Calculated properties

| Crystal | Space group | measured | Method | Remark | Result |
|---|---|---|---|---|---|
| CH3N3O2Se | P-1 | - | HSE06+BSE | - | binding energy of the lowest Q = 0 exciton 3.292 eV; energy of the first bright exciton 3.086 eV |
| rock-salt InN | Fm-3m | InN (P63mc): band gap = 0.7 eV (photoluminescence) | PBEsol | doubtful: the gap is so narrow that the bands may be crossed or inverted | computed E_gap 0.04 eV |
| Mn3Cr5 | Im-3m | - | PET-OMat-S (machine-learned potential) | - | volume 11.2 Å3/atom |
| C18H8N4O2 | C2/m | - | rVV10 | without LO-TO splitting | top zone-centre optical mode 3099 cm^-1 |